Computed values

Q: What does HISS give for Ba2Cd2Au4ZnCu [C222, no. 21] (on the lattice of Ba2Cd2Au4ZnAg) (remark: doubtful)?
A: The density of states within about 0.2 eV of the Fermi energy is 0.319 states/eV per atom.

Q: What does rVV10 give for AlBr2 [C2/m, no. 12] (on the lattice of GaBr2) (remark: doubtful: it relaxed to a cell whose proportions differ from the given one's by over 8%)?
A: The lowest Γ-point phonon frequency excluding acoustic modes (imaginary reported as negative) is 34.51 1/cm.

Q: What does HSE06 give for Sc2NS [R3m, no. 160]?
A: The density of states within about 0.2 eV of the Fermi energy is 0.366 states/eV per atom and the Fermi velocity averaged over the Fermi surface is 4.293 10⁵ m/s.

Task: estimate the r2SCAN result for Rb2PdF2I2 [Pmm2, no. 25] (remark: doubtful).
Answer: ⟨ε_∞⟩ 3.194 and n_avg (long-wavelength limit, mean over directions) 1.787

Q: What does r²SCAN+rVV10+SOC give for GeBi2Te4 [R3m]?
A: The E_form is -0.1 eV/atom.
When GeBi2Te4 (R-3m) is measured, the formation enthalpy is -149.8 kJ/mol (powder, 298 K, EMF of concentration cells).

Task: estimate the vdW-DF2 result for RuRh2 [P-3m1, no. 164].
Answer: density of states within about 0.2 eV of the Fermi energy 1.327 states/eV per atom and Fermi velocity averaged over the Fermi surface 4.642 10⁵ m/s

Task: estimate the MACE-MPA-0 (machine-learned potential) result for RbCuSe [I4/mmm, no. 139].
Answer: lowest Γ-point phonon frequency excluding acoustic modes (imaginary reported as negative) -29.95 1/cm

Task: estimate the HSE06 result for Ga2GeSe [I-42d, no. 122].
Answer: lattice constant a 5.750 Å, cell length c 11.63 Å, crystallographic density D_x 5.029 g/cm^3, mean nearest-neighbour distance 2.467 Å, minimum first-shell distance around Se 2.569 Å and distance from selenium to the furthest atom in its first coordination sphere 2.569 Å

Q: What does r2SCAN give for Li2PbGeS3Se [Cm, no. 8] (-1% biaxial strain in the (010) plane)?
A: The lattice constant a is 7.931 Å, the cell parameter along the b axis is 9.312 Å, the cell length c is 6.076 Å, the crystallographic density D_x is 4.522 g/cm^3, the mean nearest-neighbour distance is 2.376 Å and the minimum first-shell distance around Li is 2.429 Å.

Q: What does HSE06 give for HfWRuC [P-6m2, no. 187]?
A: The E_form is -0.3 eV/atom.

Q: What does PBEsol give for PtCuAl [Imm2]?
A: The resistivity ρ at 300 K is 7 micro-ohm cm.

Q: What does PBEsol give for MgLaCo2P2 [P-3m1, no. 164]?
A: The mean atomic volume is 15 A^3/atom.

Task: estimate the LDA result for MoSi2-type Cr2Al.
Answer: mean atomic volume 12 A^3/atom

Task: estimate the r2SCAN result for Nb3GaC2 [P6_3/mmc, no. 194].
Answer: density of states within about 0.4 eV of the Fermi energy 0.288 states/eV per atom

Task: estimate the optB88-vdW result for K2Ca2BiAs [P4mm, no. 99] (remark: doubtful: it includes the strain energy of another functional's geometry).
Answer: E_form -0.9 eV/atom

Task: estimate the HSE06 result for BaAg2Se2 [I41/amd] (remark: without LO-TO splitting).
Answer: highest-frequency Γ mode without LO–TO splitting 239 1/cm

Q: What does r²SCAN+D3(BJ) give for Cd3Zn2Se2Te3 [R3m, no. 160]?
A: The conduction-band effective mass is 0.10 m_e.

Task: estimate the LDA result for rhombohedral KNbO3 [R3m, no. 160].
Answer: ⟨ε_∞⟩ 5.492, n_avg (long-wavelength limit, mean over directions) 2.344 and double refraction (n_e − n_o) -0.116
Experiment gives KNbO3 (Amm2) an electronic permittivity of 4.69 and a refractive index of 2.3. Experiment gives KNbO3 (orthorhombic, Amm2) a size of the birefringence of 0.1789 (single crystal, at 532 nm).

Task: estimate the mTASK result for ScInSSe [R3m, no. 160].
Answer: m_h* (harmonic average over directions) 0.273 m_e

Q: What does PET-OMAD-S+D3(BJ) (machine-learned potential) give for Na2BaSiSe4 [I-42m, no. 121]?
A: The single-crystal elastic constant C11 is 66.63 GPa, the single-crystal elastic constant C12 is 22.72 GPa, the single-crystal elastic constant C13 is 18.64 GPa, the single-crystal elastic constant C33 is 48.99 GPa and the single-crystal elastic constant C44 is 11.35 GPa.

Task: estimate the HSE06 result for Rb2K3AgO2Te [Pmm2, no. 25] (remark: doubtful).
Answer: m_h* (harmonic average over directions) 1.817 m_e

Task: estimate the r2SCAN result for LaLiSTe [R-3m, no. 166].
Answer: E_form -1.9 eV/atom

Q: What does SevenNet-0 (machine-learned potential) give for SrRuNi [Imma, no. 74]?
A: The Hill shear modulus is 28.07 GPa, the Hill-averaged Young's modulus is 77.08 GPa, the ν (Hill average) is 0.373, the longitudinal wave velocity of the polycrystalline aggregate is 4.331 km s⁻¹, the transverse sound velocity v_t of the polycrystalline aggregate is 1.948 km s⁻¹ and the Θ_D (elastic) is 247.2 K.

Q: What does PBEsol give for NbCoSi [F-43m, no. 216] (+3% uniaxial strain along [111]) (remark: doubtful)?
A: The static dielectric constant is 34.